DFT results

TiWO₅ (Amm2, orthorhombic) / PBE / distance from oxygen to the furthest atom in its first coordination sphere 2.024 Å
TaWTe₄ (P-6m2, hexagonal), -2% biaxial strain in the (0001) plane / rev-vdW-DF2 / cell volume per atom 25.4 Å3/atom
K2Si2O5 (I41/a) / PBEsol / cell volume per atom 16.4 Å3/atom; vs observed: K2Si2O5 (Cc): volume = 15.15 Å³/atom (150 K, diffraction)
VPd3 (Pm-3m) / PBE (remark: not the ground state) / cell volume per atom 14.8 Å3/atom; vs observed: VPd3 (I4/mmm): volume = 14.34 Å³/atom (diffraction)
RbAg₃O₂ (P-3m1, trigonal) / PBE / ΔHf -0.42 eV per atom
Hf₂Zr₂C₃N (R-3m, rhombohedral), -0.8% biaxial strain in the (10-10) plane / PBE / cell volume per atom 12.4 Å3/atom
CuBiSe₂ (R3m, rhombohedral) / AM05 / ΔHf -0.03 eV per atom; vs observed: CuBiSe2 (phase not stated): formation enthalpy = -0.2744 eV/atom (298 K, EMF)
hexagonal GeSb₄Te₇, -1.2% biaxial strain in the (0001) plane / HSE03 / calculated direct band gap 0.467 eV
ScSb₃Se₂Te₄, 2D slab, +2.4% uniaxial strain in its plane, at right angles to a shortest lattice vector / PBE (remark: doubtful) / ionization energy 4.90 eV
Rb₄K₂Ni₂O₅ (P4₂/mnm, tetragonal) / PBE+U / magnetic moment 0.00 μB/atom
TaAs (I4₁md, tetragonal) / SevenNet-0+D3(BJ) (machine-learned potential) / lowest optical-branch frequency at the BZ center (negative for an imaginary mode) 83.79 1/cm
SrMnBi₂ (I-4m2, tetragonal) / PBEsol / magnetic moment 0.00 μB/atom
MgZnSiGeO₆ (R3, rhombohedral) / PBE (remark: doubtful) / hole effective mass (harmonic mean over directions) 2.648 m₀
MnFe₂CoNi₈ (C2/m, monoclinic), -1% uniaxial strain along [100] / RPBE / density of states within about 0.4 eV of the Fermi energy 0.822 states/eV per atom / spin polarisation of the electronic states near the Fermi level -43.11 % / maximum site-projected spin moment 3.140 μ_B
Sn₃Ge₃Si₂ (P3m1, trigonal) / PBEsol / a 4.186 Å / cell parameter along the c axis 13.79 Å / calculated density 5.001 g/cc / ⟨dNN⟩ 2.528 Å
Li2PbO2 (C2/c) / r²SCAN / calculated density 5.886 g/cc / ⟨dNN⟩ 1.909 Å / a 7.178 Å / lattice parameter b 8.848 Å / cell parameter along the c axis 5.684 Å / cell angle beta (conventional cell) 127.7 deg
Li₂NbBiO₆ (R3, rhombohedral) / LDA / electron band mass 0.62 m₀
Ga₃AsSb₂ (I-4m2, tetragonal), -3% biaxial strain in the (001) plane / PET-OMat-S+D3(BJ) (machine-learned potential) / cell volume per atom 25.9 Å3/atom
HgZn₃S₂Te₂ (P3m1, trigonal) / LDA (remark: doubtful: it includes the strain energy of another functional's geometry) / ΔHf -0.45 eV per atom
MoNb₅N₆ (Cmmm, orthorhombic) / SevenNet-0 (machine-learned potential) (remark: without LO-TO splitting) / highest phonon wavenumber at q = 0 (without LO–TO splitting) 723 1/cm
BiSbTe₃ (C2, monoclinic) / HSE06 / calculated direct band gap 0.923 eV
CoFe (R-3m, rhombohedral) / AM05 (remark: doubtful: it includes the strain energy of another functional's geometry) / ΔHf 0.08 eV per atom
Ga₃P₂As (I-4m2, tetragonal) / PBEsol / a 3.900 Å / cell parameter along the c axis 16.51 Å / calculated density 4.577 g/cc / ⟨dNN⟩ 2.377 Å
TiGe₃O₈ (Immm, orthorhombic) / rigid-ion Morse (force field) / cell volume per atom 9.7 Å3/atom
InGaSe₂ (P3m1, trigonal) / PBEsol+D3(BJ) / cell volume per atom 25.3 Å3/atom
BaSrTi2O6 (Fm-3m), +1.5% uniaxial strain along [111] / PBEsol / cell volume per atom 12.3 Å3/atom
InS (P-6m2, hexagonal) / SCAN (remark: doubtful: it includes the strain energy of another functional's geometry) / ΔHf -0.69 eV per atom; vs observed: InS (Pnnm): formation enthalpy = -32 kcal/mol (298 K)
Ge2SiC (Pmm2), +1% uniaxial strain along [010] / PBE (remark: without LO-TO splitting) / highest phonon wavenumber at q = 0 (without LO–TO splitting) 738 1/cm
AgAu3O2 (R-3m), -0.75% biaxial strain in the (0001) plane / HSE06@PBE / calculated energy band gap 1.63 eV
HfTi₇Si₇Ge (Pm, monoclinic) / r²SCAN / a 6.588 Å / lattice parameter b 3.662 Å / cell parameter along the c axis 10.08 Å / calculated density 5.345 g/cc / ⟨dNN⟩ 2.498 Å / cell angle beta (conventional cell) 90.31 deg
rock-salt SnSb (Fm-3m, cubic) / PBE / cell volume per atom 29.5 Å3/atom; vs observed: volume = 28.79 Å³/atom (diffraction)
KAg3Se2 (C2/m), +3% biaxial strain in the (010) plane, other dimensions held / PBE / energy difference ΔE with respect to the unstrained lattice 7.863 meV/atom / mean in-plane normal stress in the tension-positive convention 1.585 GPa